## 2H-WTe₂, +0.8% biaxial strain in the (0001) plane
HSE06 results
calculated bandgap: 1.23 eV
experiment: WTe2 (1T', 6-layer polytype): band gap 0.06 eV (quantum spin Hall monolayer on bilayer graphene/6H-SiC, ARPES)

## B2 TiRu [Pm-3m], -4.5% uniaxial strain along [111], other dimensions held
HSE06 results
calculated bandgap: 0.00 eV
experiment: unstrained TiRu (B2, Pm-3m): band gap 0 eV (a metal, no gap)

## Ag₂CdGeS₄ [#121], on the lattice of Ag2CdSnS4
B1WC results
calculated bandgap: 1.41 eV
experiment: unstrained Ag2CdGeS4 (orthorhombic): band gap 2.32 eV

## Cs₄Br₃I [#65], on the lattice of Fr4Br3I
LC-ωPBE results
calculated bandgap: 9.82 eV

## MoPtNi₂ [#25]
PBEsol results
calculated bandgap: 0.00 eV

## Ga₂AlBP₄ [#111], on the lattice of Ga2AlBAs4
evGW@r2SCAN results
calculated bandgap: 1.64 eV

## Sr₂H₃Br [#164], on the lattice of Ba2H3Br
DD-RSH-CAM results
calculated bandgap: 3.83 eV

## InAl4N5 [R-3m]
vdW-DF3-opt2 results
calculated bandgap: 2.84 eV
experiment: Al0.8In0.2N (alloy, P63mc): band gap 4.44 eV (film, in the basal plane, 300 K, spectroscopic ellipsometry)

## Al₄P₃As [#121], +2.4% uniaxial strain along [001], other dimensions held
HSE06 results
calculated bandgap: 2.07 eV

## Ag2Bi2O2SSe [P4mm]
HSE06+D3(BJ) results
calculated bandgap: 1.24 eV

## Be₂Zn₂STe₃ [#25]
HSE12s results
calculated bandgap: 2.34 eV

## Cs2PoBrCl5 [I4mm], +1% biaxial strain in the (100) plane
DD-r2SCANH results
calculated bandgap: 5.21 eV

## SiGeN₂ [#31]
HSE06 results
calculated bandgap: 2.38 eV

## SnGe₄Se₄Te [#160]
HSE06 results
calculated bandgap: 0.41 eV

## Tl2ZrBr5I [I4mm]
TASK results
calculated bandgap: 3.21 eV

## GaS₂ [#1]
r2SCAN results
calculated bandgap: 1.73 eV